Task: estimate the r2SCAN+SOC result for Cd3GaN (cadmium gallium nitride) (Pm-3m).
Answer: density of states within about 0.2 eV of the Fermi level 0.538 states/eV per atom

Q: What does AM05 give for PbGe (lead germanide) (I-4m2)?
A: The density of states within about 0.2 eV of the Fermi level is 0.503 states/eV per atom.

Q: What does DFT (LDA) give for K5NBr2 (P4/mmm) (at 2 GPa) (remark: doubtful)?
A: The density of states within about 0.2 eV of the Fermi level is 0.152 states/eV per atom.

Q: What does r2SCAN+rVV10 give for a two-dimensional crystal of TiMoS2Te2?
A: The density of states within about 0.2 eV of the Fermi level is 0.789 states/eV per atom.

Q: What does DFT (LDA) give for K2TaBiS6 (P4/mmm) (on the lattice of K2TaNbS6) (remark: doubtful)?
A: The density of states within about 0.2 eV of the Fermi level is 0.443 states/eV per atom.

Task: estimate the DFT-PBE result for the Ag-Cu-Sn compound Ag5CuSn2 (Pm) (+1% strain along the [100] axis, no transverse cell relaxation).
Answer: density of states within about 0.2 eV of the Fermi level 0.267 states/eV per atom

Q: What does revPBE give for VWO5 (vanadium tungsten oxide) (I4mm)?
A: The density of states within about 0.2 eV of the Fermi level is 0.321 states/eV per atom.

Q: What does DFT-PBE give for the W-Ti compound WTi (Imma)?
A: The density of states within about 0.2 eV of the Fermi level is 1.181 states/eV per atom, the mean Fermi velocity is 3.388 10⁵ m/s, the Drude plasma energy (mean over directions) is 5.197 eV and the resistivity times mean free path, ρλ (mean over directions) is 7.612 10⁻¹⁶ Ω m².

Q: What does DFT-PBEsol give for CuAl2-type Ta2Ni (I4/mcm)?
A: The density of states within about 0.2 eV of the Fermi level is 0.972 states/eV per atom.

Measurements on unstrained CeTe (Fm-3m) find an ordered moment of 0.3 μB (for Ce).
Task: estimate the DFT-PBEsol result for cerium monotelluride (Fm-3m) (ε_biax = +1.5% in the (001) plane, all other strains zero).
Answer: density of states within about 0.2 eV of the Fermi level 3.986 states/eV per atom, mean Fermi velocity 0.964 10⁵ m/s, spin polarisation near the Fermi level 76.95 %, largest spin moment on one atom 0.859 μB, energy relative to the unstrained cell 6.946 meV/atom and mean in-plane stress, positive in tension 2.279 GPa

Q: What does PW91 give for alpha-Ti (P63/mmc)?
A: The density of states within about 0.2 eV of the Fermi level is 1.094 states/eV per atom and the mean Fermi velocity is 2.709 10⁵ m/s.

Q: What does DFT-PBE give for TaNbC2 (tantalum niobium carbide) (P-6m2) (in the unit cell of TaNbN2)?
A: The density of states within about 0.2 eV of the Fermi level is 0.512 states/eV per atom and the mean Fermi velocity is 4.448 10⁵ m/s.

Q: What does DFT-PBEsol give for Co2PtNiSi4 (cobalt platinum nickel silicide) (Pm) (ε_biax = -3% in the (001) plane, all other strains zero)?
A: The density of states within about 0.2 eV of the Fermi level is 0.238 states/eV per atom, the energy relative to the unstrained cell is 37.00 meV/atom and the mean in-plane stress, positive in tension is -16.99 GPa.

Task: estimate the PW91 result for the Ce-Au-Zn-Cu compound Ce4AuZnCu2 (Pmmm).
Answer: density of states within about 0.2 eV of the Fermi level 2.278 states/eV per atom

Task: estimate the AM05 result for rock-salt tin monoarsenide (remark: doubtful).
Answer: density of states within about 0.2 eV of the Fermi level 0.332 states/eV per atom

Task: estimate the PBE+D3(BJ) result for PtSSe (C2/m) (remark: doubtful).
Answer: density of states within about 0.2 eV of the Fermi level 0.139 states/eV per atom